{"formula": "HfPt3S8", "sg": "C2/m", "xc": "HSE06", "computed smallest direct gap [eV]": 1.808}
{"formula": "Te₃MoO₁₂", "sg": "Im3̄m, no. 229", "xc": "PBEsol", "remark": "doubtful", "computed smallest direct gap [eV]": 0.383}
{"formula": "willemite-II Si3N4", "sg": "I-43d", "measured": "Si3N4 (cubic spinel, Fd-3m): band gap 4.8 eV (powder, soft X-ray absorption and emission spectroscopy)", "xc": "PBE", "computed smallest direct gap [eV]": 4.174}
{"formula": "BiBaLiTeO₆", "sg": "F4̄3m, no. 216", "xc": "HSE03", "computed smallest direct gap [eV]": 2.564}